- Cs2MnGeCl6 (Fm-3m, no. 225): HSE06 hybrid DFT narrowing of the HSE06 gap on aligning the spins 0.62 eV, HSE06 gap with parallel spins 2.88 eV
- ScNbMn2Si2 (P-62m): r2SCAN meta-GGA theoretical band gap 0.00 eV
- LiLa2RuO6 (P42/n, no. 86): r2SCAN meta-GGA largest atomic moment 1.53 μB, magnetisation 0.00 T, lead of parallel spins over the best other order -26 meV per magnetic atom [measured: LiLa2RuO6 (P21/c): ordered moment = 2.2 μB (for Ru, give or take 0.2, by neutron diffraction)]
- Zn2NiO4 (Imma, no. 74): DFT (PBE) formation energy -1.07 eV/atom
- ZnCP2 (I-42d, no. 122): r²SCAN+rVV10 magnetic moment 0.00 μB/atom
- Cs5GdO3Te (Cm, no. 8): DFT (PBE) density 4.28 g/cm³, energy above competing phases 81 meV/atom, cohesive energy 3.46 eV/atom
- α-LiBO2: r2SCAN meta-GGA volume 9.2 Å³/atom [measured: volume = 9.26 Å³/atom (diffraction)]
- Li2Hg4O3 (Fmm2): r2SCAN meta-GGA density 9.04 g/cm³, energy above competing phases 48 meV/atom, cohesive energy 2.37 eV/atom
- CsRbTc2I6 (Fm-3m): r2SCAN meta-GGA density 4.76 g/cm³, energy above competing phases 233 meV/atom, cohesive energy 2.79 eV/atom
- CuGaBr4 (P-42c, no. 112): rev-vdW-DF2 density 4.38 g/cm³, energy above competing phases -26 meV/atom
- cubic TlMnCl3: r²SCAN+U+rVV10 lowest optical vibration at Γ 27 cm⁻¹, highest vibration at Γ, without the longitudinal shift 271 cm⁻¹
- MnBr3 (R-3c, no. 167): r²SCAN+U formation energy -0.81 eV/atom